Calculated properties

According to BEEF-vdW, SrAgCuSi2 (F222) has a theoretical band gap of 0.0 eV. According to SCAN+rVV10, Ti3AlCN MAX phase (P-3m1) has a theoretical band gap of 0.0 eV. At the HSE06 hybrid DFT level, Cd4STe3 (Amm2) shows a theoretical band gap of 1.1 eV. Measurements on unstrained Mn3Ge (phase not stated) find a band gap of 0 eV (a metal, no gap). At the DFT (PBEsol) level, hexagonal Mn3Ge (P63/mmc) (-1.5% uniaxial strain along [0001]) shows a theoretical band gap of 0.0 eV. According to DFT (PBEsol), ScHfP2 (R-3m) has a theoretical band gap of 0.0 eV. Measurements on ZrSe2 (P-3m1) find a band gap of 1.18 eV. At the DD-r2SCANH level, ZrSe2 (zirconium diselenide) (Pbca) shows a theoretical band gap of 1.3 eV. According to DD-RSH-CAM, Ca2H3Br (P-3m1) has a theoretical band gap of 3.4 eV. At the GW (G0W0@r2SCAN) level, B2AsP (P-4m2) shows a theoretical band gap of 1.9 eV. Experimentally, unstrained In2S3 (I41/amd) has a band gap of 2.1 eV. At the r2SCAN meta-GGA level, epsilon-indium(III) sulfide (+1% biaxial strain in the (10-10) plane, other dimensions held) shows a theoretical band gap of 0.8 eV. At the B1WC level, Ba3ZrSnPbO9 (P3m1) shows a theoretical band gap of 3.1 eV. According to DSH, Zn6S3Te2Se (C2) has a theoretical band gap of 2.5 eV. At the evGW0@r2SCAN level, CdHg2ZnTe4 (P3m1) shows a theoretical band gap of 0.6 eV. At the GW (G0W0@HSE06) level, half-Heusler NbIrGe (F-43m) shows a theoretical band gap of 1.0 eV. According to PBEsol+DMFT, D019 WCo3 (P6_3/mmc) (-3% biaxial strain in the (10-10) plane) has a theoretical band gap of 0.0 eV. At the HSE06 hybrid DFT level, WV2TaC4 (R3m) shows a theoretical band gap of 0.0 eV. At the HSE06 hybrid DFT level, Ba2LiAgP2 (C2/m) shows a theoretical band gap of 1.2 eV. At the HSEsol level, Mg2ZnO3 (C2/c) shows a theoretical band gap of 4.4 eV. At the HSE06 hybrid DFT level, CaCdRuZn3 (R3m) shows a theoretical band gap of 0.0 eV. At the MS2 level, AgPt2Zn (I-4m2) (on the lattice of RhPt2Zn) shows a theoretical band gap of 0.0 eV. According to M06-2X, AgLi2PS4 (I-42m) has a theoretical band gap of 5.6 eV. At the HSE06 hybrid DFT level, La2PdZnAs2O2 (P-4m2) shows a theoretical band gap of 0.0 eV. According to PBEsol+DMFT, YPd3Al2 (P6/mmm) has a theoretical band gap of 0.0 eV. Experimentally, unstrained GeBi2Te4 (R-3m) has a band gap of 0.18 eV. According to HSE06 hybrid DFT, GeBi2Te4 (R-3m) (-1.5% uniaxial strain along [0001], other dimensions held) has a theoretical band gap of 0.9 eV. At the r2SCAN meta-GGA level, Al7As2Sb5 (R3m) (-2% uniaxial strain along [11-20]) shows a theoretical band gap of 0.7 eV.